PBr3Cl14 (R3, #146) by r2SCAN+D3 -> volume 28.1 Å³/atom
Li4TlY3O8 (P-4m2, #115) by r2SCAN -> volume 12.4 Å³/atom
Na2RuOsO6 (P2_1/c, #14) by r2SCAN -> volume 10.7 Å³/atom
Rh2O3(II)-type indium sesquioxide by r2SCAN+rVV10 -> volume 12.2 Å³/atom; vs experimental value: In2O3 (R-3c): volume 12.61 Å³/atom (diffraction)
KCaBiI6 (R3, #146) by vdW-DF-cx -> volume 43.5 Å³/atom
LiLaGeO4 (I-4, #82) by PBE -> volume 13.3 Å³/atom
ScIrPt2 (P4/mmm, #123) by r2SCAN -> volume 15.4 Å³/atom
ordered Ta0.5Nb0.5N (Imm2, #44) by r2SCAN -> volume 10.8 Å³/atom
Na2AuH3 (R-3m) by PBE -> volume 14.7 Å³/atom
Co7O10 (C2/m, #12) by r2SCAN+rVV10 -> volume 9.4 Å³/atom
Mn2VO4 (C2/c, #15) by r2SCAN -> volume 11.0 Å³/atom
β-nickel diarsenate (C2/m, #12) by r2SCAN+U -> volume 11.6 Å³/atom; vs experimental value: Ni2As2O7 (P1): volume 11.44 Å³/atom (295 K, diffraction)
K3Cu2AuTe3 (P63/mmc) by PBE -> volume 31.0 Å³/atom
PbIBr (Pnma) by PBE -> volume 40.7 Å³/atom
ZrFe4P12 (Im-3, #204) by r2SCAN -> volume 13.5 Å³/atom
Li2TiTeO6 (R3, #146) by r2SCANh -> volume 9.7 Å³/atom
TlMnF4 (P-1, #2) by r2SCAN+U+rVV10 -> volume 14.4 Å³/atom
AlSbI6 (P-1) by PBE -> volume 50.1 Å³/atom; vs experimental value: AlSbI6 (C2/m): volume 43.04 Å³/atom (diffraction)
half-Heusler UPtSn by r2SCAN+rVV10 -> volume 24.4 Å³/atom; vs experimental value: volume 24.14 Å³/atom (diffraction)
tin tetrahydride (SnH4) (Fd-3m, #227) by rev-vdW-DF2 -> volume 11.5 Å³/atom
KMo3Se3 (P63/m) by HSE06 -> volume 23.7 Å³/atom
tantalum heminitride (Ta2N) (P-31m, #162) by r2SCAN -> volume 13.3 Å³/atom
ordered Hg0.5Cd0.5O (Cm, #8) by r2SCAN -> volume 15.4 Å³/atom; vs experimental value: Hg0.5Cd0.5O (C2/m): volume 15.04 Å³/atom (diffraction)
Li2CrO3 (Cmcm, #63) by r2SCAN+U -> volume 9.9 Å³/atom